corundum-type V2O3, under biaxial strain of -3.6% in the (10-10) plane by PET-OMat-S (machine-learned potential) => volume 10.4 Å³ per atom; vs observed: unstrained V2O3 (R-3c): volume 9.86 Å³/atom (diffraction)
Ti4RuPd (P4/mmm, No. 123) by HSE03 => density of states within about 0.2 eV of the Fermi level 0.553 states/eV per atom
NiCuAl (Cmcm), +2.4% biaxial strain in the (010) plane, other dimensions held by PET-OMat-S (machine-learned potential) => energy relative to the unstrained cell 14.25 meV/atom, mean in-plane stress, positive in tension 7.457 GPa
MnSn (P6/mmm) by PBEsol (remark: without LO-TO splitting) => highest zone-center phonon 271 cm⁻¹
CrCdAlF6 (P312), on the lattice of CrCdInF6 by DD-RSH-CAM => largest spin moment on one atom 2.931 μB
Pt4Se3S (I-42m) by HSE06 => volume 20.8 Å³ per atom
WIr5Al4 (P4/mmm, No. 123) by PBEsol => density of states within about 0.2 eV of the Fermi level 0.280 states/eV per atom, shear modulus (Hill average) 133.3 GPa, Young's modulus (Hill average) 342.3 GPa, elastic constant C11 494.6 GPa, elastic constant C12 130.3 GPa, elastic constant C13 213.4 GPa
TiTaWPt (F-43m) by rSCAN => density of states within about 0.2 eV of the Fermi level 0.908 states/eV per atom, mean Fermi velocity 3.382 10⁵ m/s
Li3GdAs2 (P-3m1) by HSE06 => lowest optical phonon at the zone centre (negative if imaginary) 109.3 cm⁻¹
Ag5H4F (R-3m) by SCAN => calculated band gap 0.40 eV
ScMoN3 (Ama2, No. 40), under biaxial strain of +3% in the (100) plane by r²SCAN+rVV10 => volume 13.4 Å³ per atom
WNi3In2 (P4/mmm, No. 123) by PET-OMat-S (machine-learned potential) (remark: without LO-TO splitting) => highest zone-center phonon 204 cm⁻¹
gamma′-Ni3Al by WC (remark: doubtful: the smearing may have much effect on the result) => spin polarisation near the Fermi level -33.05 %, largest spin moment on one atom 0.234 μB; vs observed: ordered moment 0.075 μB (cubic Cu3Au type (L1_2), for Ni, magnetisation)
Cu2CdSiSTeSe2 (Cm, No. 8) by r²SCAN => electron effective mass 0.13 electron masses
ZnAl4As4S (R3m, No. 160) by r²SCAN (remark: without LO-TO splitting) => highest zone-center phonon 452 cm⁻¹
ZrGeO4 (I-4m2, No. 119) by rigid-ion Morse (force field) (remark: doubtful: it relaxed to a cell whose proportions differ from the given one's by over 8%) => shear modulus (Hill average) 82.69 GPa, Young's modulus (Hill average) 220.1 GPa, elastic constant C11 437.2 GPa, elastic constant C12 125.3 GPa, elastic constant C13 143.6 GPa, elastic constant C33 285.5 GPa
HgZnSeS (Cc, No. 9), +2.4% [010] uniaxial strain by Stillinger-Weber (force field) => lowest optical phonon at the zone centre (negative if imaginary) 77.14 cm⁻¹
V3Si (Pm-3m, No. 221) by r²SCAN => density of states within about 0.2 eV of the Fermi level 1.243 states/eV per atom, mean Fermi velocity 1.902 10⁵ m/s, Drude plasma energy (mean over directions) 3.742 eV, resistivity times mean free path, ρλ (mean over directions) 8.376 10⁻¹⁶ Ω m²; vs observed: V3Si (Pm-3n): plasma energy 3.4 eV (Drude fit to optical constants)
CaHgO2 (P63/mmc, No. 194) by MS0 => electron effective mass 0.60 electron masses
L21 MnPd2In, (001)-plane biaxial strain: +1.5%, cell clamped out of plane by r²SCAN => lowest optical phonon at the zone centre (negative if imaginary) 99.32 cm⁻¹
EuZnSi (P63/mmc, No. 194) by MACE-MPA-0 (machine-learned potential) => formation energy -0.50 eV per atom
Sc3OsRuAu (I4/mmm, No. 139) by SCAN+rVV10 => formation energy -0.80 eV per atom
breithauptite (NiSb) (P63/mmc) by PBEsol => volume 16.8 Å³ per atom; vs observed: volume 17.28 Å³/atom (diffraction)
Pd5ZnSe (P4/mmm) by LDA => formation energy -0.30 eV per atom